Calculated properties

HSE06@PBE run on BeTe (F-43m), +2.25% biaxial strain in the (001) plane, other dimensions held finished: calculated band gap = 2.5 eV; vs experimental value: unstrained BeTe (F-43m): band gap 2.8 eV
DFT-PBE run on α-Ta2C (P-3m1), at 9 GPa finished: volume = 14 Å³/atom; vs experimental value: Ta2C (P-3m1) at ambient pressure: volume 13.77 Å³/atom (293 K, diffraction)
PET-OMAD-S (machine-learned potential) run on Cd3SnSe4 (P4/mmm) finished: elastic constant C44 = 20.41 GPa, Poisson's ratio (Hill average) = 0.312, longitudinal speed of sound in a polycrystal = 3.815 km/s, transverse speed of sound in a polycrystal = 1.995 km/s, elastic Debye temperature = 232.8 K
DFT-PBEsol run on TaWGe4 (P4/mmm), on the lattice of TaWSi4 finished: resistivity times mean free path, ρλ (along c) = 45.44 10⁻¹⁶ Ω m²